Computed values

* AlTa in #65: DFT-LDA DOS near E_F (about ±0.2 eV) 0.351 states/eV per atom, average v_F 5.742 10⁵ m/s
* CsCl-type AuTi: GGA-PBE DOS near E_F (about ±0.2 eV) 1.201 states/eV per atom, average v_F 2.731 10⁵ m/s, spin polarization ratio near the Fermi energy 25.70 %, highest spin moment of any atom 0.694 μ_B [experimental value: AuTi (orthorhombic Pmma): ordered moment 0.15 μB (for Ti, neutron diffraction)]
* Al3As4In in #10, at a pressure of 5 GPa: GGA-PBEsol DOS near E_F (about ±0.2 eV) 0.264 states/eV per atom
* MoReSe4 in #187, at the lattice parameters of MoReS4: r2SCAN+rVV10 DOS near E_F (about ±0.2 eV) 0.436 states/eV per atom
* S2Se2SnV, 2D form: WC DOS near E_F (about ±0.2 eV) 0.507 states/eV per atom, spin polarization ratio near the Fermi energy 58.54 %, highest spin moment of any atom 0.867 μ_B
* WPtS4 in P2/m: DFT-LDA DOS near E_F (about ±0.2 eV) 0.469 states/eV per atom
* Ga2Sb2SeTe5 in #6: PBE+D3(BJ) DOS near E_F (about ±0.2 eV) 0.320 states/eV per atom
* hexagonal close-packed K: GGA-PBE DOS near E_F (about ±0.2 eV) 0.755 states/eV per atom
* CN4Nb3V2 in #71: GGA-PBEsol DOS near E_F (about ±0.2 eV) 0.498 states/eV per atom
* AuCu3Sn4 in #10, (001)-plane biaxial strain: +0.5%: GGA-PBEsol DOS near E_F (about ±0.2 eV) 0.325 states/eV per atom, average in-plane stress (σ_xx + σ_yy)/2 (tensile > 0) 0.484 GPa
* AuBiCuSn in #156, (11-20)-plane biaxial strain: -1%: r²SCAN DOS near E_F (about ±0.2 eV) 0.418 states/eV per atom, average v_F 8.437 10⁵ m/s, energy difference ΔE with respect to the unstrained lattice 1.609 meV/atom, average in-plane stress (σ_xx + σ_yy)/2 (tensile > 0) -1.093 GPa
* AsGaInN in #160: GGA-PBE DOS near E_F (about ±0.2 eV) 0.402 states/eV per atom, average v_F 7.222 10⁵ m/s